DFT results

When hexagonal In2PI (space group P-6m2) (under an applied pressure of 1 GPa) is calculated with HSE06@PBE, the computed lowest direct bandgap is 0.676 eV.

When trigonal MgZnO2 (space group P3m1) is calculated with DFT-PBE, the computed lowest direct bandgap is 1.422 eV. In the lab, MgZnO2 (alloy, P63mc) shows a band gap of 4.5 eV (film).

When monoclinic InGaSTe (space group Pm) (+1.6% (001) biaxial strain) is calculated with GW (G0W0 from PBE), the computed lowest direct bandgap is 1.629 eV.

When orthorhombic Mg2ZrSiO6 (space group Pmm2) (in the unit cell of Mg2ZrTiO6) is calculated with PW91, the computed lowest direct bandgap is 3.118 eV.

When tsumgallite (HGaO2) is calculated with rev-vdW-DF2, the computed lowest direct bandgap is 3.311 eV. In the lab, HGaO2 (α, Pnma) shows an optical gap of 5.27 eV (direct allowed transition, sol-gel dip-coated film on quartz, UV-VIS absorption).

When trigonal Sn2S3Se (space group P3m1) (under an applied pressure of 0.5 GPa) is calculated with HSE06@PBE, the computed lowest direct bandgap is 1.712 eV.

When triclinic Tl2SnSe3 (space group P-1) is calculated with hybrid DFT (HSE06), the computed lowest direct bandgap is 1.359 eV. In experiments on Tl2SnSe3 (Pnma), the band gap is 1.3 eV.

We ran PBE0@PBE on rhombohedral YAlO3 (space group R-3c) (+0.5% (0001) biaxial strain) and found that its computed lowest direct bandgap is 7.777 eV.

We ran HSE06@PBE on RbInTe2 (space group I4/mcm) and found that its computed lowest direct bandgap is 2.084 eV.

When rhombohedral SnSi6Ge7 (space group R3) (-0.8% (0001) biaxial strain) is calculated with PBE0@PBE, the computed lowest direct bandgap is 2.652 eV.

We ran PBE+D3(BJ) on rhombohedral SbVC2 (space group R3m) (remark: doubtful: the gap is so narrow that the bands may be crossed or inverted) and found that its computed lowest direct bandgap is 0.756 eV.

We ran hybrid DFT (HSE06) on trigonal CdMg3S2Se2 (space group P3m1) (under an applied pressure of 8 GPa) and found that its computed lowest direct bandgap is 2.941 eV.

When hexagonal BN ([11-20] axis strained uniaxially by -1%) is calculated with HSE06@PBE, the computed lowest direct bandgap is 4.896 eV. Experiment gives BN (hexagonal layered, P63/mmc) a smallest direct gap of 6.36 eV (film, 300 K, photocurrent excitation spectroscopy).

When Mg2PBr (space group R3m) (-3% biaxial strain in the (11-20) plane) is calculated with HSE06@PBE, the computed lowest direct bandgap is 1.031 eV.

We ran HSE03 on monoclinic BaSrTi2O6 (space group Cm) (shear strain of +4.5% between the [100] and [010] directions) and found that its computed lowest direct bandgap is 3.611 eV. As measured, BaSrTi2O6 (alloy, Pm-3m) has a smallest direct gap of 3.96 eV (film, optical transmittance).

When GaN (space group P63/mmc) (at 6 GPa) is calculated with HSE06@PBE, the computed lowest direct bandgap is 2.822 eV. Experimentally, GaN (hexagonal, P63mc) at ambient pressure has a band gap of 3.4 eV.